Simulation summary

When tetragonal CaSnO2 in P4mm, #99 is calculated with GGA-PBEsol, the atomic volume is 17.5 Å^3/atom.

We ran rev-vdW-DF2 on trigonal HfZrSnSe6 in P3m1, #156 (remark: doubtful: the gap is so narrow that the bands may be inverted) and found that its hole conductivity effective mass (directional harmonic mean) is 0.492 m0.

When TiCoNi2Al2 in Amm2 (at 8 GPa) is calculated with EAM (force field), the atomic volume is 12.8 Å^3/atom.

We ran GGA-PBEsol on LaInNi2O6 in R3 and found that its magnetic moment per atom is 0.07 μB per atom.

We ran GGA-PBEsol on rhombohedral GaAl6As6Sb in R3m, #160 (-0.5% (0001) biaxial strain) and found that its calculated energy gap is 0.18 eV.

When orthorhombic BiSbO4 in Cmmm, #65 (uniaxial [010] strain of +0.8%) is calculated with TPSS, the atomic volume is 14.6 Å^3/atom. As measured, unstrained BiSbO4 (C2/c) has a volume of 12.86 Å³/atom (293 K, diffraction).

We ran GGA-PBE on trigonal In3AlB2N6 in P31m, #157 and found that its atomic volume is 11.6 Å^3/atom.

When rhombohedral ordered PbS0.5Se0.5 in R-3m, #166 (+1.5% (0001) biaxial strain) is calculated with TPSS, the atomic volume is 28.4 Å^3/atom.

When antiferrodistortive EuTiO3 (+2.4% (001) biaxial strain) is calculated with DFT-LDA (remark: doubtful), the N(E) within ~0.2 eV of EF is 0.796 states/eV per atom and the spin polarisation of the electronic states near the Fermi level is 71.75 %.

We ran GGA-PBE on LaPdIn in P-62m and found that its enthalpy of formation is -0.81 eV atom⁻¹.

When Al4SeS3 in P-6m2 is calculated with PBE+D3(BJ), the hole conductivity effective mass (directional harmonic mean) is 0.567 m0 and the ΔE vs. P3m1 order is -0.054 meV atom⁻¹.

When half-Heusler ScNiSb in F-43m is calculated with DFT-LDA, the calculated minimum vertical band gap is 1.373 eV.

We ran GGA-PBE on orthorhombic BaTiO3 (-0.5% (001) biaxial strain) and found that its atomic volume is 13.4 Å^3/atom. In experiments on unstrained BaTiO3 (Amm2), the volume is 12.87 Å³/atom (diffraction).

We ran PET-OMat-S (machine-learned potential) on tetragonal PtCo3CuAl3 in P4mm, #99 and found that its atomic volume is 12.2 Å^3/atom.

We ran GGA-PBEsol on trigonal Mg2CdZnS4 in P3m1, #156 (lattice fixed to that of Mg2CdZnSe4) and found that its bulk elastic modulus is 32 GPa.

When monoclinic SnPtTe4 in P2/m, #10 (uniaxial [010] strain of +1%) is calculated with PBE+D3(BJ), the cell length a is 5.345 Å, the b-axis lattice constant is 4.180 Å, the unit-cell parameter c is 7.257 Å, the density ρ is 8.439 g/cm^3, the nearest-neighbor distance averaged over all atoms is 2.776 Å and the min. Sn–1NN distance is 2.963 Å.

We ran HSE06@PBE on monoclinic BiTaBr8 in P2/m, #10 and found that its calculated energy gap is 1.50 eV.

We ran mBJ on rhombohedral AgSbO3 in R-3, #148 (lattice fixed to that of NaSbO3) and found that its calculated minimum vertical band gap is 1.160 eV. In the lab, unstrained AgSbO3 (Fd-3m) shows a band gap of 2.3 eV (powder, spectroscopic ellipsometry).

We ran PW91 on rhombohedral PbBi2SnO6 in R3, #146 and found that its hole conductivity effective mass (directional harmonic mean) is 1.301 m0.

We ran BLYP on 15R-ZnS (under +1.12% shear between [1-100] and [0001]) and found that its hole conductivity effective mass (directional harmonic mean) is 0.387 m0, its elastic strain energy is 0.268 meV atom⁻¹ and its shear stress component is 0.352 GPa. In experiments on unstrained ZnS (phase not stated), the hole mass is 0.59 m_e.

When spinel LiTi2O4 in Fd-3m (+1.5% biaxial strain in the (001) plane, other dimensions held) is calculated with AM05, the N(E) within ~0.4 eV of EF is 0.338 states/eV per atom.

When orthorhombic Pb2HfTiO6 in Pmm2, #25 (+1.6% (001) biaxial strain) is calculated with PET-MAD-S 1.6+D3(BJ) (machine-learned potential), the elastic strain energy is 5.345 meV atom⁻¹ and the ⟨σ∥⟩ (tension positive) is 3.981 GPa.

When trigonal ordered Si0.125Ge0.875 in P3m1, #156 (uniaxial [0001] strain of -3%) is calculated with DFT-LDA (remark: doubtful), the elastic strain energy is 9.650 meV atom⁻¹.

When Pb4C3Ge in P-4m2 (+1% biaxial strain in the (001) plane) is calculated with r2SCAN meta-GGA, the lattice strain perpendicular to the (001) planes is -1.119 %.

We ran GGA-PBE on R-Nb2O5 in C2/m, #12 and found that its atomic volume is 14.4 Å^3/atom. In the lab, it shows a volume of 14.64 Å³/atom (diffraction).

We ran optB88-vdW on HfSnS4 in P-3m1 and found that its conduction-band effective mass is 0.47 m0.

We ran GGA-PBE on hexagonal Mg2Ni and found that its cell length a is 5.198 Å, its unit-cell parameter c is 13.20 Å, its density ρ is 3.462 g/cm^3, its nearest-neighbor distance averaged over all atoms is 2.645 Å, its min. Mg–1NN distance is 2.651 Å and its maximum first-shell Mg–neighbour separation r_max is 3.387 Å. In the lab, it shows a = 5.216, c = 13.2 Å and a density of 3.46 g/cm³ (Mg2Ni type).

When a freestanding sheet of ReSeTe is calculated with GGA-PBE, the N(E) within ~0.2 eV of EF is 0.346 states/eV per atom.

When tetragonal ZrSi4GeN8 in I-4, #82 (+0.8% (001) biaxial strain) is calculated with r2SCAN meta-GGA, the elastic strain energy is 0.976 meV atom⁻¹ and the ⟨σ∥⟩ (tension positive) is 1.949 GPa.

When ThNi2 in Fd-3m is calculated with AM05, the lowest optical phonon frequency at Γ (imaginary shown as negative) is 93.23 1/cm.

When orthorhombic HfWO5 in Pmm2, #25 is calculated with GGA-PBEsol, the cell length a is 3.846 Å, the b-axis lattice constant is 13.20 Å, the unit-cell parameter c is 3.868 Å, the density ρ is 7.481 g/cm^3 and the nearest-neighbor distance averaged over all atoms is 1.889 Å.

We ran r2SCAN meta-GGA on C14 YMg2 in P63/mmc and found that its density ρ is 2.930 g/cm^3, its nearest-neighbor distance averaged over all atoms is 3.158 Å, its cell length a is 6.044 Å, its unit-cell parameter c is 9.854 Å and its mean Mg-site bond distance (CN = 6) is 3.033 Å. Experimentally, YMg2 (P63/mmc) has a = 6.037 Å (MgZn2 type).